Rb2PbCd2Se4 (C2/m) was studied in PET-OMat-S+D3(BJ) (machine-learned potential), where its incompressibility equals 26 GPa.
LaAgZnAl2 (I-4m2) was studied in r²SCAN+D4, where its electronic density of states near the Fermi level (within about 0.2 eV) equals 0.381 states/eV per atom.
IrNi3Pt5 (P31m) was studied in PET-OMat-S (machine-learned potential), where its lowest optical-branch frequency at the BZ center (negative for an imaginary mode) equals 63.38 1/cm.
Within PET-MAD-S 1.6 (machine-learned potential), B2In2PSb3 (P3m1) is found to have a formation energy of 0.2 eV per atom.
Within r2SCAN meta-GGA, PdPtTa2 (Cmmm) ((001) biaxial strain, ε = +1.5%) is found to have a calculated bandgap of 0.0 eV.
Within SCAN+rVV10, Li2GaBO4 (I-4) is found to have a conduction-band effective mass of 0.55 m_e.
AsBGaN (P-6m2) (under 0.5 GPa) was studied in r²SCAN+D3(BJ) (remark: without LO-TO splitting), where its highest-frequency Γ mode without LO–TO splitting equals 943 1/cm.
2H-S2Sn ([0001]–[11-20] shear strain: +1.2%) was studied in SCAN+rVV10, where its total energy per atom referenced to zero strain equals 0.093 meV atom⁻¹ and its τ equals 0.123 GPa.
Within SevenNet-0 (machine-learned potential), NbO4Y (P21/c) is found to have an average volume per atom of 14 Å³ per atom. Experiment gives NbO4Y (C2/c) a volume of 12.36 Å³/atom (diffraction).
Hf3MgN4 (Pm-3m) ([001]–[110] shear strain: +1.2%) was studied in PET-OMAD-S (machine-learned potential), where its lowest optical-branch frequency at the BZ center (negative for an imaginary mode) equals 143.7 1/cm.
LaN2Ti (R-3m) was studied in r²SCAN+SOC, where its average volume per atom equals 13 Å³ per atom.
Within r2SCAN meta-GGA, BeZn3S4 (P-4m2) is found to have a formation energy of -1.0 eV per atom.
Within GGA-PBEsol, ordered Ta0.25Nb0.75VAl (Pmm2) ((001) biaxial strain, ε = +1%) is found to have a lowest optical-branch frequency at the BZ center (negative for an imaginary mode) of 81.36 1/cm.
Within GGA-PBEsol, AlCdInSe4 (I-4) is found to have a long-wavelength refractive index n∞ averaged over polarisation directions of 2.674.
Within HSE06 hybrid DFT, LaAuO2 (R-3m) (+0.5% biaxial strain in the (0001) plane) is found to have an average volume per atom of 19 Å³ per atom.
Within SCAN, RhTa (P4/mmm) is found to have an electronic density of states near the Fermi level (within about 0.4 eV) of 0.733 states/eV per atom.
Within rev-vdW-DF2, Ag3Au2CuSn2 (Amm2) (with the lattice vectors of Ag3CuNi2Sn2) is found to have an electronic density of states near the Fermi level (within about 0.2 eV) of 0.245 states/eV per atom.
Within r2SCAN meta-GGA, AuCuZr (I4mm) is found to have a formation energy of -0.4 eV per atom.
Cu2GaAlS4 (I-4) was studied in HSE06 hybrid DFT, where its calculated smallest valence-to-conduction band gap at the same k-point equals 2.630 eV.
Within GGA-PBEsol, LiInP (P-3m1) is found to have a directional harmonic mean hole mass ⟨1/mh*⟩⁻¹ of 0.163 m_e, a G_Hill of 33.23 GPa, a VRH Young's modulus of 81.81 GPa, a C11 of 99.81 GPa and a C12 of 24.18 GPa.
CuPdSc2 (Fm-3m) was studied in DFT-LDA, where its lowest optical-branch frequency at the BZ center (negative for an imaginary mode) equals 81.09 1/cm.
AsCa3I2MgP (Pm) was studied in GGA-PBEsol, where its directional harmonic mean hole mass ⟨1/mh*⟩⁻¹ equals 0.544 m_e, its G_Hill equals 19.58 GPa, its VRH Young's modulus equals 49.02 GPa, its highest Γ-point phonon frequency of the simulation cell equals 296.5 1/cm, its mixing enthalpy with respect to P2/m Ca4PAsI2 and P2/m Mg4PAsI2 equals -14.22 meV atom⁻¹ and its Poisson's ratio (Voigt–Reuss–Hill average) equals 0.252.
BN (P-6m2) (uniaxial strain ε = -4.5% along [1-100]) was studied in rVV10 (remark: without LO-TO splitting), where its highest-frequency Γ mode without LO–TO splitting equals 1455 1/cm. Measurements on unstrained BN (hexagonal, AA' stacking, P63/mmc) find a highest zone-centre phonon of 1366 cm⁻¹ (Raman spectroscopy).
AlIn2N3 (P3m1) was studied in PET-MAD-S 1.6 (machine-learned potential), where its directionally averaged lattice thermal conductivity κL at 300 K equals 54.58 W m-1 K-1, its lattice thermal conductivity perpendicular to the c axis at 300 K equals 59.69 W m-1 K-1, its κL,c(300 K) equals 44.36 W m-1 K-1 and its directionally averaged lattice thermal conductivity at 300 K without isotope scattering equals 54.97 W m-1 K-1.
AuIn2Pd (P4/mmm) was studied in PET-OMat-S (machine-learned potential), where its incompressibility equals 95 GPa.
Within GGA-PBEsol, Cu4LaPd (F-43m) is found to have an electron-phonon resistivity at 300 K of 27 μΩ-cm.
Within GGA-PBEsol, Br3PSr3 (Pm-3m) is found to have a calculated smallest valence-to-conduction band gap at the same k-point of 1.359 eV.
Within PET-OMAD-S (machine-learned potential), BiInSn (F-43m) is found to have a lowest optical-branch frequency at the BZ center (negative for an imaginary mode) of 75.81 1/cm.
Within OFR2, HfSi7 (Fm-3m) is found to have an average volume per atom of 15 Å³ per atom.
MoNbS6V (Cm) ((001) biaxial strain, ε = -1%) was studied in r²SCAN+D3(BJ) (remark: without LO-TO splitting), where its highest-frequency Γ mode without LO–TO splitting equals 437 1/cm.
AuNaSnZn2 (I4mm) was studied in SevenNet-l3i5 (machine-learned potential), where its C11 equals 32.94 GPa, its C12 equals 33.00 GPa, its C13 equals 41.20 GPa, its C33 equals 93.48 GPa and its C44 equals 9.29 GPa.
NiAg7 (Fm-3m) was studied in OFR2, where its average volume per atom equals 16 Å³ per atom.